Calculated properties

Ca6F40GeTi6 in P1, no. 1; r²SCAN+U; ρ_calc: 2.63 g/cm3; energy relative to competing phases: 4 meV per atom
Ce2OsIr3Si4 in P-4m2; PBE; shear elastic modulus: 106 GPa; E: 260 GPa
Ge2O6Ti in C2, no. 5; PBE; ΔE_f: -2.06 eV atom⁻¹
BrCl5CrMn2 in P1, no. 1; r²SCAN+U+rVV10; degree of spin polarisation of a current flowing in the best direction: 0.0 %; largest altermagnetic band splitting: 0.00 eV; average altermagnetic spin splitting: 0.000 eV
Os2SnTi in Fm-3m, no. 225; HSE06; calculated minimum direct band gap: 1.34 eV
Li3O4V in I-42m, no. 121; HSE06; calculated minimum direct band gap: 5.83 eV [lab value: Li3O4V (Pmn21): optical gap 3.87 eV (single crystal, UV-visible transmission edge)]
PbCu2SiS4 in Ama2; HSE06; calculated minimum direct band gap: 2.35 eV
Th3Cu4Sn2 in P-3m1; r²SCAN; net magnetization: 0.00 Bohr magnetons per atom
Cr2SbO6 in P42/mnm; r²SCAN+U; maximum atomic magnetic moment μ_max: 2.16 Bohr magnetons; μ_0M_s: 0.63 T; magnitude of the spin polarization at the Fermi level: 100 %; magnetic energy difference ΔE = E_other − E_FM (lowest-energy other order): 27 meV per magnetic atom
CdI7MnW in C2/m, no. 12; r²SCAN+U+rVV10; maximum atomic magnetic moment μ_max: 4.59 Bohr magnetons; μ_0M_s: 0.00 T; magnetic energy difference ΔE = E_other − E_FM (lowest-energy other order): -1 meV per magnetic atom
CsLaTe5Zn3 in R3m, no. 160; r²SCAN; ΔE_f: -0.99 eV atom⁻¹
B7H3O9 in R3, no. 146; PBE; ρ_calc: 0.72 g/cm3; cohesive energy of the solid: 6.00 eV atom⁻¹
Na2PtH4 in I4/mmm; derived from r²SCAN and from the RPA on formation and cohesion (on PBE's orbitals); formation energy correction (RPA): 0.07 eV atom⁻¹
CeOs2B2C in I4/mmm, (112) surface; r²SCAN; electron work function: 4.17 eV
PrCo2Ge2 in I4/mmm; PBE; ρ_calc: 7.92 g/cm3; energy relative to competing phases: -51 meV per atom; electronic DOS g(E_F): 0.68 per eV per atom
CrLiO4Rb in P6_3, no. 173; HSE06; calculated VBM–CBM gap: 4.42 eV
Cu2O in I4/mmm, no. 139; HSE06; calculated VBM–CBM gap: 2.04 eV [lab value: Cu2O (phase not stated): band gap 2.0 eV (direct, approximate value)]
ThBe2C2 in P-3m1; r²SCAN; net magnetization: 0.00 Bohr magnetons per atom
GdNi4P2 in P4_2/mnm, no. 136; r²SCAN; ΔE_f: -0.83 eV atom⁻¹
NaO2Sc in I4_1/amd, no. 141; HSE06; ΔE_f: -2.88 eV atom⁻¹
AsCl5Mn4 in Cmmm, no. 65; r²SCAN+U; ρ_calc: 3.57 g/cm3; energy relative to competing phases: 2 meV per atom
Ba2MnO6Ru in R-3m, no. 166; r²SCAN; ρ_calc: 6.40 g/cm3; energy relative to competing phases: 9 meV per atom; cohesive energy of the solid: 5.39 eV atom⁻¹
Pb2FeOsO6 in I4mm; PBE; mean atomic volume: 13.5 Å³/atom
GeO4V in I4_1md, no. 109, element: Li; r²SCAN+U; average binding energy of interstitial Li: 2.27 eV atom⁻¹; average Li insertion potential vs. Li metal: 2.27 V; volume expansion upon Li insertion: 21.9 %; energy above competing phases after full Li insertion: 45 meV per atom